Computed values

compound & space group & system & functional & remark & result & expt. \\
\hline
HfO$_8$SiSn$_2$ & Cmm2 & under uniaxial strain of -2.25% in the [010] direction & r2SCAN+rVV10 & - & harmonic average of the effective mass of holes over crystal directions 1.652 m_0 & - \\
NaCl-type NdS & - & - & PBEsol+U & - & average volume per atom 22.8 Å3/atom & volume = 22.92 Å³/atom (diffraction) \\
C$_2$Nb$_2$Sr & P2/m & (001)-plane biaxial strain: -3% & r2SCAN & - & average volume per atom 16.9 Å3/atom & - \\
ordered Ge$_{0.5}$Si$_{2.5}$N$_4$ & Pm & shear strain of +6.75% between the [010] and [001] directions & LDA & - & harmonic average of the effective mass of holes over crystal directions 1.018 m_0 & - \\
MoSi$_6$W$_2$ & C222 & (001)-plane biaxial strain: -1% & rev-vdW-DF2 & - & average volume per atom 13.4 Å3/atom & - \\
CdSTe$_3$Zn$_3$ & Pmm2 & - & PBE & - & cell length a 4.313 Å; cell length b 8.724 Å; unit-cell parameter c 6.043 Å; density 5.284 g/cm³; average nearest-neighbour interatomic distance 2.569 Å & - \\
CoNiPt$_2$ & I-4m2 & - & r2SCAN & doubtful: it includes the strain energy of another functional's geometry & E$_{form}$ -0.10 eV atom⁻¹ & - \\
Ag$_3$Au$_2$In$_5$Sn$_2$ & Cm & - & vdW-DF-C09 & - & average DOS within approximately ±0.4 eV of the Fermi level 0.360 states/eV per atom & - \\
CoMnNi$_6$ & P4/mmm & under uniaxial strain of -1% in the [001] direction & PBE & - & average transverse strain 0.365 % & - \\
Mn2Co3Pt3 & Pmm2 & on the lattice of Mn2Co3Ni3 & LDA & - & calculated VBM–CBM gap 0.00 eV & - \\
AuInO$_3$ & C2/c & (010)-plane biaxial strain: -3% & PBE & - & strain along the (010) plane normal 1.377 % & - \\
HfO$_9$Sr$_3$Ti$_2$ & P-3m1 & +3% biaxial strain parallel to (0001), zero out-of-plane strain & HSE06 & - & calculated lowest direct bandgap 3.746 eV & - \\
marcasite FeS$_2$ & - & (001)-plane biaxial strain: +2% & PBEsol & doubtful & harmonic average of the effective mass of holes over crystal directions 0.861 m_0 & - \\
Au & Im-3m & - & PBE & - & average Fermi velocity 13.75 10⁵ m/s; elastic stiffness constant C$_{11}$ 131.7 GPa; elastic stiffness constant C$_{12}$ 141.2 GPa; elastic stiffness constant C$_{44}$ 55.19 GPa & - \\
BiInS$_2$ & P-6m2 & at 3 gigapascals & AM05 & - & average Fermi velocity 3.987 10⁵ m/s & - \\
AlB2-type TaB2 & P6/mmm & - & PET-OMat-S (machine-learned potential) & - & B$_0$ 292 GPa & bulk modulus = 336.3 GPa (AlB2-type hexagonal, powder, equation of state from high-pressure X-ray diffraction) \\
AlCoNi & F-43m & - & LDA & - & total magnetic moment per atom 0.45 μ_B/atom & - \\
AgBiCl$_4$ & C2/m & - & PBE+D4 & - & average volume per atom 27.5 Å3/atom & - \\
BiSb$_3$Te$_6$ & - & two-dimensional crystal, biaxial strain ε$_∥$ = +1% & PBEsol & - & calculated VBM–CBM gap 0.62 eV & - \\
ordered Sn$_{0.5}$Ge$_{0.5}$ & R3m & (0001)-plane biaxial strain: +0.5% & PET-MAD-S 1.6 (machine-learned potential) & - & E$_{strained}$ − E$_{unstrained}$ 0.453 meV/atom; half-trace of the in-plane stress tensor (compression negative) 0.472 GPa & - \\
hcp Cu & P6$_3$/mmc & (11-20)-plane biaxial strain: +3% & PBE & - & average DOS within approximately ±0.2 eV of the Fermi level 0.328 states/eV per atom; average Fermi velocity 9.870 10⁵ m/s; E$_{strained}$ − E$_{unstrained}$ 15.06 meV/atom; half-trace of the in-plane stress tensor (compression negative) 6.748 GPa & - \\
Ba3Sc2O6 & I4/mmm & - & MACE-MPA-0 (machine-learned potential) & - & E$_{form}$ -3.17 eV atom⁻¹ & - \\
AlBNP & P3m1 & - & PBE0 & - & calculated VBM–CBM gap 2.75 eV & - \\
γ-Br$_3$CsSn & - & - & LDA & - & average volume per atom 33.7 Å3/atom & - \\